Calculated properties

Within PBEsol, AlB2-type YB2 is found to have a unit cell dimension a of 3.272 Å and a cell parameter along the c axis of 3.827 Å. In experiments on YB2 (P6/mmm), a = 3.304, c = 3.846 Å (AlB2 type).
lithium nitride (LiN3) (C2/m, No. 12) was studied in BEEF-vdW, where its unit cell dimension a equals 5.741 Å, its cell parameter along the b axis equals 3.363 Å, its cell parameter along the c axis equals 5.068 Å and its β equals 109.11 degrees. As measured, it has a = 5.627, b = 3.319, c = 4.979 Å (on the paper's own axes).
Within r2SCAN, brucite MgO2H2 is found to have a unit cell dimension a of 3.144 Å and a cell parameter along the c axis of 4.676 Å. Measurements on it find a = 3.12, c = 4.73 Å (CdI2 type (C6)).
YFe3 (R-3m) was studied in PBE+D3, where its unit cell dimension a equals 5.024 Å and its cell parameter along the c axis equals 23.983 Å. Experiment gives it a = 5.133, c = 24.6 Å (PuNi3 type).
A15 SnNb3 (Pm-3n, No. 223) was studied in BEEF-vdW, where its unit cell dimension a equals 5.326 Å. Experiment gives SnNb3 (Pm-3n) a = 5.291 Å (Cr3Si type, 75 at.% Nb).
Within PBE+D3, CaBi2 (Cmcm) is found to have a unit cell dimension a of 4.703 Å, a cell parameter along the b axis of 16.764 Å and a cell parameter along the c axis of 4.529 Å. As measured, it has a = 4.697, b = 17.069, c = 4.613 Å (diffraction, on the paper's own axes).
BeSO4 (I-4) was studied in HSE06, where its unit cell dimension a equals 4.565 Å and its cell parameter along the c axis equals 6.920 Å. When it is measured, a = 4.493, c = 6.894 Å (tetragonal).
Within vdW-DF2, alpha-SrSiO3 (C2/c, No. 15) is found to have a unit cell dimension a of 12.552 Å, a cell parameter along the b axis of 7.272 Å, a cell parameter along the c axis of 11.107 Å and a β of 111.48 degrees. Experimentally, it has a = 12.305, b = 7.129, c = 10.861 Å (single crystal, single-crystal diffraction, on the paper's own axes).
Within HSE06, delta′-Al3Li is found to have a unit cell dimension a of 4.016 Å. Experiment gives it a = 4.01 Å (δ' (L12)).
In2Li2GeSe6 (Cc, No. 9) was studied in B3LYP, where its unit cell dimension a equals 13.146 Å, its cell parameter along the b axis equals 7.713 Å, its cell parameter along the c axis equals 13.066 Å and its β equals 109.57 degrees. Measurements on it find a = 12.723, b = 7.453, c = 12.67 Å (single crystal, 296 K, single-crystal diffraction, on the paper's own axes).
Within LAK, praseodymium hydride (PrH2) (Fm-3m, No. 225) is found to have a unit cell dimension a of 5.625 Å. Experimentally, PrH2 (Fm-3m) has a = 5.517 Å (diffraction).
phase II CsNO3 was studied in revPBE (remark: it relaxed far from the starting structure), where its unit cell dimension a equals 11.953 Å and its cell parameter along the c axis equals 8.030 Å. Experimentally, it has a = 10.902, c = 7.74 Å (diffraction).